Experiment gives SiO2 (C2221) a volume of 15.08 Å³/atom (diffraction). According to LDA, silicon(IV) oxide (C2221, No. 20) has an average volume per atom of 14.8 Å^3/atom.